1. intermetallic TiTaRu2 (space group P4/mmm, no. 123): rev-vdW-DF2 theoretical band gap 0.00 eV
2. indium aluminum gallium nitride (In3AlGaN5) (space group Cm, no. 8): GFN1-xTB (tight binding) transverse speed of sound in a polycrystal 2.587 km/s, elastic Debye temperature 347.4 K
3. lead monotelluride, film, in (010) orientation,, ~8 Å thick, outermost Te replaced by Se: rSCAN electron affinity 4.10 eV
4. RbAuI2Br (space group P-1): GGA-PBEsol density 5.535 g/cm³, mean distance to the nearest neighbour 2.770 Å, lattice constant b 7.613 Å
5. molybdenum tungsten silicide (Mo3WSi8) (space group Immm, no. 71): r²SCAN density of states within about 0.4 eV of the Fermi level 0.098 states/eV per atom
6. BaSrPbHfO6 (space group F-43m, no. 216): HSE06@PBE theoretical band gap 4.23 eV
7. (1 1 0) half-Heusler ZrPtSn surface, 6.8 Å thick layer: GGA-PBE surface energy 1.72 J/m2
8. ScNbInC (space group P63mc), (10-10) surface, 8.4 Å film: GGA-PBE surface energy 2.03 J/m2
9. B2CS (space group R3m, no. 160), neutral S vacancy, 28-atom supercell, referenced to the pure elements: BLYP (remark: doubtful: it includes the strain energy of another functional's geometry) formation energy 1.32 eV
10. TiGaCl6 (space group R3), sheet, 1 layer: r²SCAN largest spin moment on one atom 0.768 μB
11. ilmenite-type zinc tin trioxide, substitutional Bi impurity at the Sn site, 1 out of 8: LDA (remark: doubtful: it includes the strain energy of another functional's geometry) substitution energy 3.07 eV
12. ThCr2Si2-type BaPd2As2 (space group I4/mmm), (100) surface, 4.5 Å film: PW91 (remark: doubtful) density of states within about 0.2 eV of the Fermi level 0.556 states/eV per atom
13. (0 0 1) FeSi-type RuGe surface, 4.9 Å thick layer: rev-vdW-DF2 surface energy 1.48 J/m2
14. Ag, (111) film, about 9 Å thick, with Cu for the outermost Ag: GGA-PBE work function 4.59 eV
15. RbAuIBr2 (space group P-1, no. 2), neutral Au on the I site, 30 atoms per supercell: HSE06@PBE (remark: doubtful) theoretical widest gap near the Fermi level 1.074 eV
16. cubic Mn3Ga (space group Fm-3m, no. 225), substitutional Ti impurity at the Mn site (next to 8 Mn), 1 out of 24: GGA-PBE (remark: not the ground state; doubtful) substitution energy -1.16 eV
17. manganese nickel phosphide (MnNiP) (space group Pnma, no. 62), (0 1 0) surface, 5.2 Å thick layer: LDA work function 5.02 eV
18. lithium rhodium hydride (Li4RhH4) (space group I4/m, no. 87), neutral Rh vacancy, 36 atoms per supercell: r²SCAN density of states within about 0.4 eV of the Fermi level 0.111 states/eV per atom
19. rhombohedral chromic bromide: rev-vdW-DF2 lattice constant a 6.322 Å, lattice constant c 18.22 Å, density 4.610 g/cm³, mean distance to the nearest neighbour 2.503 Å, mean spacing of the layers 6.073 Å [experiment: a = 6.302, c = 18.332 Å (rhombohedral BiI3 type, 300 K, hexagonal setting, powder diffraction), density 4.63 g/cm³]
20. (0 0 1) cubic CsO4Cl surface, 12.1 Å thick layer: GGA-PBE surface energy 0.05 J/m2
21. Mo2SSe2Te (space group P3m1), Sb substituting for Te, under +1.6% of biaxial strain in the (0001) plane, 1 in 4: PBE+D3(BJ) lattice constant a 3.349 Å, lattice constant c 12.68 Å, mean distance from the doped site to its 3 nearest neighbours 2.778 Å, change in volume per atom -0.312 %
22. SnSb2Te4 (space group R-3m, no. 166): LDA (remark: doubtful: the gap is so narrow that the bands may be crossed or inverted) theoretical band gap 0.05 eV
23. Zr2Se3S (space group P21, no. 4): r²SCAN volume 22.8 Å³/atom
24. copper gallium aluminum oxide (Cu2GaAlO4) (space group P-3m1, no. 164), neutral Cu vacancy, 32 atoms per supercell: GGA-PBE (remark: doubtful) net spin moment of the cell 1 μB